Simulation summary

With GW (G0W0@PBEsol), we obtain for BaCaMgTe3 in Cmcm a theoretical largest spacing between adjacent energy levels near the Fermi level of 2.395 eV and a theoretical electronic gap between occupied and empty levels of 2.395 eV.
With HSE06, we obtain for a Nb atom occupying a Cu lattice site (Nb_Cu) in CuBC4N4 (copper(I) tetracyanoborate) in P-43m (1 in every 4 substituted) a theoretical largest spacing between adjacent energy levels near the Fermi level of 2.167 eV and a theoretical electronic gap between occupied and empty levels of 1.608 eV.
With r2SCAN, we obtain for B5N2PAs2 in Cm a theoretical largest spacing between adjacent energy levels near the Fermi level of 0.845 eV and a theoretical electronic gap between occupied and empty levels of 0.845 eV.
With DD-RSH-CAM, we obtain for a Bi atom occupying a Ni lattice site (Bi_Ni) in La2NiPtO6 in C2/m (1 in every 4 substituted) (remark: not the ground state) a theoretical largest spacing between adjacent energy levels near the Fermi level of 1.752 eV, a theoretical electronic gap between occupied and empty levels of 0.515 eV, a net μ_spin per cell of 5 μB and a highest spin magnetic moment among all atomic sites of 1.824 μB.
Calculations on Ti substituting for In in wurtzite InP in P63mc (1 in 24) with HSE06 (remark: doubtful) yield a theoretical largest spacing between adjacent energy levels near the Fermi level of 1.541 eV. In the lab, InP (P63mc) shows a band gap of 1.42 eV (nanostructure, 300 K, photoluminescence).
Calculations on GeTe2 (germanium ditelluride) in I-4 with HSE06 yield a theoretical largest spacing between adjacent energy levels near the Fermi level of 0.216 eV and a theoretical electronic gap between occupied and empty levels of 0.216 eV. Measurements on GeTe2 (phase not stated) find an optical gap of 0.81 eV (film, annealed at 160 °C, partly crystallised, Tauc plot).
Calculations on an I atom occupying a Se lattice site (I_Se) in chalcopyrite CuBSe2 (1 in every 16 substituted) with PBE0 yield a theoretical largest spacing between adjacent energy levels near the Fermi level of 1.671 eV, a theoretical electronic gap between occupied and empty levels of 1.671 eV, a net μ_spin per cell of 1 μB and a highest spin magnetic moment among all atomic sites of 0.230 μB.
Calculations on an Y atom occupying a Sr lattice site (Y_Sr) in SrSiO3 (strontium metasilicate) in Pm-3m (1 in every 8 substituted) with HSE12s (remark: doubtful: the moment doesn't fit the electron count, so bands are partly filled on this k-mesh) yield a theoretical largest spacing between adjacent energy levels near the Fermi level of 4.719 eV, a theoretical electronic gap between occupied and empty levels of 0.000 eV, a net μ_spin per cell of 0.750 μB and a highest spin magnetic moment among all atomic sites of 0.045 μB.
With HSE06, we obtain for a 2D sheet of Th2S2SeH2 a theoretical largest spacing between adjacent energy levels near the Fermi level of 3.684 eV and a theoretical electronic gap between occupied and empty levels of 3.684 eV.
With HSE06, we obtain for a N atom occupying a P lattice site (N_P) (next to 3 Al and 1 In) in InAl3PAs3 in P3m1 (1 in every 6 substituted) a theoretical largest spacing between adjacent energy levels near the Fermi level of 0.764 eV and a theoretical electronic gap between occupied and empty levels of 0.764 eV.
With SOGGA, we obtain for a Bi atom occupying a Si lattice site (Bi_Si) in Ca2GeSiN4 in I-4 (1 in every 4 substituted) a theoretical largest spacing between adjacent energy levels near the Fermi level of 1.221 eV and a theoretical electronic gap between occupied and empty levels of 0.000 eV.
With r2SCAN, we obtain for a Te atom occupying an As lattice site (Te_As) (site 4 of 4) in AlB3As4 in R3m (1 in every 16 substituted) a theoretical largest spacing between adjacent energy levels near the Fermi level of 0.272 eV and a theoretical electronic gap between occupied and empty levels of 0.000 eV.
Calculations on a Sn atom occupying a Bi lattice site (Sn_Bi) (site 2 of 2) in SrBi2ZrO6 in R3 (1 in every 8 substituted) with HISS (remark: doubtful: the cell isn't fully relaxed) yield a theoretical largest spacing between adjacent energy levels near the Fermi level of 1.995 eV, a theoretical electronic gap between occupied and empty levels of 1.963 eV, a net μ_spin per cell of 1 μB and a highest spin magnetic moment among all atomic sites of 0.182 μB.
Calculations on In3Al2P4Sb in Cm with WC yield a theoretical largest spacing between adjacent energy levels near the Fermi level of 0.432 eV and a theoretical electronic gap between occupied and empty levels of 0.432 eV.
With r2SCAN, we obtain for a Ca atom occupying a W lattice site (Ca_W) in BaWO4 (barium tungstate) in C2/c (1 in every 4 substituted) (remark: doubtful) a theoretical largest spacing between adjacent energy levels near the Fermi level of 2.466 eV.
With HSE06, we obtain for a Co atom occupying a Ti lattice site (Co_Ti) in Ruddlesden–Popper Sr3Ti2O7 in I4/mmm (1 in every 4 substituted) (remark: doubtful) a theoretical largest spacing between adjacent energy levels near the Fermi level of 1.922 eV. Experimentally, undoped Sr3Ti2O7 (I4/mmm) has a band gap of 3.44 eV (powder, 295 K, diffuse reflectance).
With PBEsol, we obtain for Ru substituting for Be in zinc-blende BeS in F-43m (1 in 27) a theoretical largest spacing between adjacent energy levels near the Fermi level of 0.684 eV and a theoretical electronic gap between occupied and empty levels of 0.000 eV. In experiments on undoped BeS (F-43m), the band gap is 5.5 eV.
With evGW0@r2SCAN, we obtain for a Pd atom occupying a Zn lattice site (Pd_Zn) in LN-type zinc metastannate (1 in every 8 substituted) a theoretical largest spacing between adjacent energy levels near the Fermi level of 1.669 eV and a theoretical electronic gap between occupied and empty levels of 1.669 eV. When undoped ZnSnO3 (R3c) is measured, the band gap is 3.4 eV.
With HSE06, we obtain for B-Ta2O5 in C2/c a theoretical largest spacing between adjacent energy levels near the Fermi level of 4.642 eV and a theoretical electronic gap between occupied and empty levels of 4.642 eV. Experimentally, Ta2O5 (phase not stated) has a band gap of 4.2 eV (300 K).
With RS-DDH, we obtain for CsRb2YI6 in R3 a theoretical largest spacing between adjacent energy levels near the Fermi level of 6.110 eV and a theoretical electronic gap between occupied and empty levels of 6.110 eV.
Calculations on the neutral O self-interstitial (O_i) in Bi2InO4F in C2/m (24 atoms/cell) with HSE06 yield a theoretical largest spacing between adjacent energy levels near the Fermi level of 3.450 eV and a theoretical electronic gap between occupied and empty levels of 3.450 eV.
Calculations on a C atom occupying a Ge lattice site (C_Ge) (site 4 of 4) in SnGe2Te3 in Cm (1 in every 12 substituted) with HSE06 yield a theoretical largest spacing between adjacent energy levels near the Fermi level of 0.384 eV and a theoretical electronic gap between occupied and empty levels of 0.384 eV.
Calculations on a Sb atom occupying a P lattice site (Sb_P) (next to 3 B) in Al2B3P4As in R3m (1 in every 16 substituted) with HSE06 yield a theoretical largest spacing between adjacent energy levels near the Fermi level of 1.211 eV and a theoretical electronic gap between occupied and empty levels of 1.211 eV.
With revPBE0, we obtain for a Ca atom occupying a Zn lattice site (Ca_Zn) in 2H-zinc selenide (1 in every 24 substituted) a theoretical largest spacing between adjacent energy levels near the Fermi level of 3.056 eV and a theoretical electronic gap between occupied and empty levels of 3.056 eV. Experimentally, undoped ZnSe (wurtzite, P63mc) has a band gap of 2.8 eV.
With LDA+U, we obtain for S substituting for O (3-fold site) in orthorhombic CuGeO3 in Pmma (1 in 18) (remark: not the ground state; doubtful) a theoretical largest spacing between adjacent energy levels near the Fermi level of 1.398 eV and a theoretical electronic gap between occupied and empty levels of 1.398 eV. Experiment gives undoped CuGeO3 (orthorhombic chain germanate, Pmma) a band gap of 3.5 eV (optical absorption).
Calculations on a vanadium atom occupying a Mg lattice site in calcium titanate-type magnesium aluminate (1 in every 10 substituted) with r2SCAN (remark: doubtful) yield a theoretical largest spacing between adjacent energy levels near the Fermi level of 3.320 eV.
Calculations on a Ga atom occupying a Pb lattice site (Ga_Pb) in In2PbCl2Br2 in P-1 (1 in every 5 substituted) with HSE06 yield a theoretical largest spacing between adjacent energy levels near the Fermi level of 1.154 eV and a theoretical electronic gap between occupied and empty levels of 0.000 eV.
Calculations on LaAuS2 in Pmma with B3LYP yield a theoretical largest spacing between adjacent energy levels near the Fermi level of 1.224 eV and a theoretical electronic gap between occupied and empty levels of 1.224 eV.
With PBEsol, we obtain for a Br atom occupying a S lattice site (Br_S) in ordered BaS0.25Se0.75 in Pmmm (1 in every 4 substituted) a theoretical largest spacing between adjacent energy levels near the Fermi level of 1.827 eV and a theoretical electronic gap between occupied and empty levels of 0.000 eV.
With r2SCAN, we obtain for an Y atom occupying a Sr lattice site (Y_Sr) in BaSrAg2Te2F2 in P4mm (1 in every 4 substituted) a theoretical largest spacing between adjacent energy levels near the Fermi level of 1.456 eV and a theoretical electronic gap between occupied and empty levels of 0.000 eV.
With HSE06, we obtain for a neutral Au-site vacancy (V_Au) in AgAuS2 in C2/m (36 atoms/cell) a theoretical largest spacing between adjacent energy levels near the Fermi level of 0.334 eV and a theoretical electronic gap between occupied and empty levels of 0.000 eV.
Calculations on a W atom occupying a Zr lattice site (W_Zr) in monoclinic zirconia (1 in every 8 substituted) with AM05 yield a theoretical largest spacing between adjacent energy levels near the Fermi level of 2.587 eV and a theoretical electronic gap between occupied and empty levels of 0.548 eV. Experiment gives undoped ZrO2 (P21/c) a band gap of 5.5 eV.